{"formula": "ScRhTe", "sg": "F-43m", "xc": "r2SCAN", "shear modulus [GPa]": 52, "E [GPa]": 137}
{"formula": "Bi4Te5S", "sg": "Cm", "xc": "HSE06", "calculated bandgap [eV]": 0.71}
{"formula": "stannite Cu2CdSnTe4", "case": "point defect Ni_i", "xc": "the study of a defect (r2SCAN+rVV10, against HSE06's band edges)", "ΔEf of the defect at midgap under optimal growth conditions for its formation [eV]": 1.55, "interstitial E_f at EF = Eg/2 (elemental chemical potential) [eV]": 1.23}
{"formula": "EuGe2-type SrGe2", "xc": "rev-vdW-DF2", "magnetization M [Bohr magnetons per atom]": 0.00}
{"formula": "GdScO3", "sg": "Pnma", "xc": "r2SCAN+rVV10", "D_calc [g/cm^3]": 6.70, "E_hull (compound itself excluded from the hull) [meV/atom]": -20, "crystal binding energy relative to isolated atoms [eV per atom]": 7.27, "experiment": "density 6.638 g/cm³ (perovskite, from unit-cell volume)"}
{"formula": "Ba2InO4", "sg": "I4/mmm", "xc": "r2SCAN", "volume [A^3/atom]": 16.9}
{"formula": "Cu2InAlTe4", "sg": "I-4", "case": "point defect Tl_Al", "xc": "r2SCAN+rVV10, against HSE06's band edges", "acceptor ionization energy [eV]": 1.51, "ionisation energy of the defect's deepest level with respect to the closer band edge [eV]": 0.04}
{"formula": "RuNbO4", "sg": "Cmmm", "case": "(010) surface", "xc": "r2SCAN+rVV10", "vacuum work function [eV]": 4.79}
{"formula": "Zr3Te", "sg": "I-4", "case": "(121) surface", "xc": "r2SCAN", "E_surf [J/m2]": 1.36}
{"formula": "Mg3ZnSe4", "sg": "P-43m", "xc": "HSE06", "calculated lowest direct bandgap [eV]": 3.25, "calculated Eg^SOC [eV]": 3.11}
{"formula": "PbBi4Te7", "sg": "P-3m1", "case": "(10-13) surface", "xc": "r2SCAN+rVV10", "E_surf [J/m2]": 0.46}
{"formula": "Ba3LaIn4(104) surface", "sg": "P4/mmm", "xc": "PBEsol", "vacuum work function [eV]": 2.98}
{"formula": "Ba7Ca(O2)8", "sg": "Cm", "xc": "PBEsol", "formation energy [eV per atom]": -1.97}
{"formula": "Ta6Fe7 μ phase(0001) surface", "xc": "r2SCAN", "E_surf [J/m2]": 2.90}
{"formula": "Ca6SiO8", "sg": "Fm-3m", "xc": "HSE06", "calculated lowest direct bandgap [eV]": 4.51, "D_calc [g/cm^3]": 3.25, "E_hull (compound itself excluded from the hull) [meV/atom]": 157}
{"formula": "CrNbO4", "sg": "Pbcn", "xc": "r2SCAN", "calculated bandgap [eV]": 1.80, "experiment": "CrNbO4 (alloy, P42/mnm): band gap 2.39 eV (UV-vis diffuse reflectance)"}
{"formula": "Ca2Bi2Te5", "sg": "P-3m1", "xc": "the study of doping limits (r2SCAN+rVV10, against HSE06's band edges)", "VBM-referenced Fermi energy at the hole-doping limit [eV]": 0.22, "E_CBM − E_pin for n-type doping [eV]": 0.42}
{"formula": "Pt2Se", "sg": "Pnma", "xc": "r2SCAN", "formation energy [eV per atom]": 0.02}
{"formula": "CsNdS2", "sg": "P63/mmc", "xc": "r2SCAN+rVV10", "incompressibility [GPa]": 44}
{"formula": "AlZr4N3(10-10) surface", "sg": "P63/mmc", "xc": "r2SCAN", "remark": "on (10−10), O next to Zr, H to Al and Zr", "r2SCAN dissociative adsorption energy of H2O (adjacent fragments) [eV]": -2.07}
{"formula": "MgHg2Se2S", "sg": "Cmc21", "xc": "the study of doping limits (r2SCAN+rVV10, against HSE06's band edges)", "E_CBM − E_pin for n-type doping [eV]": -0.45, "VBM-referenced Fermi energy at the hole-doping limit [eV]": 0.22}
{"formula": "MgZnSn2As4", "sg": "I-4", "case": "point defect Co_i", "xc": "r2SCAN+rVV10, against HSE06's band edges", "donor depth below Ec [eV]": 0.07, "ionisation energy of the defect's deepest level with respect to the closer band edge [eV]": 0.11}
{"formula": "ZrAsS", "sg": "Immm", "xc": "r2SCAN+rVV10", "volume [A^3/atom]": 19.2}
{"formula": "CaFe2O4", "sg": "Pnma", "xc": "r2SCAN", "D_calc [g/cm^3]": 4.84, "E_hull (compound itself excluded from the hull) [meV/atom]": 19, "crystal binding energy relative to isolated atoms [eV per atom]": 5.39, "experiment": "density 4.81 g/cm³"}